Q: What does HSE06, of the electrons alone, at long wavelengths give for AgIr2S4 (C2/m)?
A: The linear birefringence is 0.209 and the refr. index is 3.401.

Task: estimate the HSE06, on the structure from r2SCAN+U, of the electrons alone, at long wavelengths result for rhombohedral bismuth ferrite.
Answer: linear birefringence 0.126 and refr. index 2.518
Experiment gives it a size of the birefringence of 0.34 (at 550 nm, optically negative, 297 K, retardation measured on an oblique cut). Experiment gives BiFeO3 (R3c) a refractive index of 2.6 (film, at 635 nm, transmission).

Task: estimate the HSE06, of the electrons alone, at long wavelengths result for BiTaO4 (C2/c).
Answer: linear birefringence 0.168 and refr. index 2.251

Task: estimate the r2SCANh, of the electrons alone, at long wavelengths result for NbSb3O7 (P-1).
Answer: linear birefringence 0.171 and refr. index 2.281

Q: What does r2SCAN, of the electrons alone, at long wavelengths give for monoclinic calcium pyroniobate?
A: The linear birefringence is 0.119 and the refr. index is 2.113.
Experimentally, it has a refractive index of 2.17 (single crystal, greatest principal value).

Q: What does r2SCANh, of the electrons alone, at long wavelengths give for NdTiTaO6 (C2, monoclinic)?
A: The linear birefringence is 0.237 and the refr. index is 2.093.

Task: estimate the HSE06, on the structure from r2SCAN, of the electrons alone, at long wavelengths result for Gd5Sc3O12 (I2_12_12_1, orthorhombic).
Answer: linear birefringence 0.006 and refr. index 1.959

Task: estimate the r2SCAN, of the electrons alone, at long wavelengths result for Li2O2 (lithium peroxide) (P-62m, hexagonal).
Answer: linear birefringence 0.312 and refr. index 1.657

Q: What does HSE06, of the electrons alone, at long wavelengths give for LaNb3O6 (P6_322, hexagonal)?
A: The linear birefringence is 1.051 and the refr. index is 2.811.

Task: estimate the r2SCAN, of the electrons alone, at long wavelengths result for Mg7Si8O22(O2) (C2/m, monoclinic).
Answer: linear birefringence 0.022 and refr. index 1.589

Task: estimate the r2SCAN, of the electrons alone, at long wavelengths result for BaZnGeO4 (P63).
Answer: linear birefringence 0.025 and refr. index 1.803

Q: What does r2SCAN+U, of the electrons alone, at long wavelengths give for WO3 (tungsten trioxide) (Cc, monoclinic)?
A: The linear birefringence is 0.004 and the refr. index is 2.079.
Experimentally, WO3 (P21/c) has a size of the birefringence of 0.42 (single crystal, 298 K, maximum birefringence, modified Chaulnes method) and a refractive index of 2.5 (single crystal, 298 K, mean of principal indices, modified Chaulnes method).